| compound | space group | case | theory | remark | result | expt. |
|---|---|---|---|---|---|---|
| AlZn$_{2}$LiSe$_{4}$ | I-4, no. 82 | on the lattice of LiCd2AlSe4 | HSE06 | - | calculated bandgap 2.5 eV | - |
| OsCl$_{4}$ | Cmmm, no. 65 | - | rev-vdW-DF2 | doubtful: the gap is so narrow that the bands may be inverted | electron band mass 1.82 m₀ | - |
| ScFeC2 | Amm2 | -0.8% biaxial strain in the (001) plane | LDA | doubtful: differences from other cells or methods may come from unequal k-meshes, smearings or other settings | E$_{MCA}$ (positive: easy axis, negative: easy plane) -0.003 meV/atom; MCA energy density (+ easy axis, − easy plane) -0.044 MJ/m³ | - |
| TiCr2S6 | C2/m | +1.5% uniaxial strain along [010] | optB86b-vdW | - | net magnetic moment μ 0.5 μB/atom | - |
| AuNaC$_{2}$ | P4/mmm, no. 123 | -1% biaxial strain in the (001) plane | PET-MAD-S 1.6 (machine-learned potential) | - | cell volume per atom 18 Å^3/atom | - |
| RuZr$_{4}$ | R-3m, no. 166 | - | SCAN | - | cell volume per atom 20 Å^3/atom | - |
| Al$_{5}$RhNb | P4/mmm, no. 123 | - | PBEsol | - | C$_{33}$ 249.5 GPa; C$_{44}$ 78.97 GPa; VRH Poisson's ratio 0.276; v$_{L}$ (polycrystal) 6.816 km s⁻¹; isotropic aggregate V$_{S}$ 3.792 km s⁻¹; Debye temperature (elastic) 499.2 K | - |
| Hf$_{3}$VS$_{4}$Te$_{4}$ | P3m1, no. 156 | - | r2SCAN+rVV10 | - | formation energy -1.3 eV per atom | - |
| NiLa$_{2}$Sb | Pnma, no. 62 | -1% uniaxial strain along [001] | r2SCAN | - | a-axis length 8.297 Å; unit-cell parameter b 4.604 Å; cell length c 11.62 Å; ρ 6.854 g/cm3; ⟨d$_{NN}$⟩ 2.719 Å; minimum first-shell distance around La 2.670 Å | NiLa2Sb (Pnma): a = 8.256, b = 4.522, c = 11.955 Å (powder and single-crystal X-ray diffraction, on the paper's own axes) |
| Sn$_{2}$Mg$_{4}$S$_{3}$Se$_{3}$ | Cm, no. 8 | - | PBEsol | without LO-TO splitting | highest phonon wavenumber at q = 0 (without LO–TO splitting) 293 cm⁻¹ | - |
| Mg4Nb2O9 | P321 | P321 order with 8% unlike pairs | PBEsol | - | formation energy -2.7 eV per atom | Mg4Nb2O9 (P-3c1): formation enthalpy = -4424 kJ/mol (powder, DSC heat of reaction of MgO with Nb2O5) |
| Ni$_{4}$CuPt$_{3}$ | Pmm2, no. 25 | - | PBEsol | - | lowest optical-branch frequency at the BZ center (negative for an imaginary mode) 48.78 cm⁻¹ | - |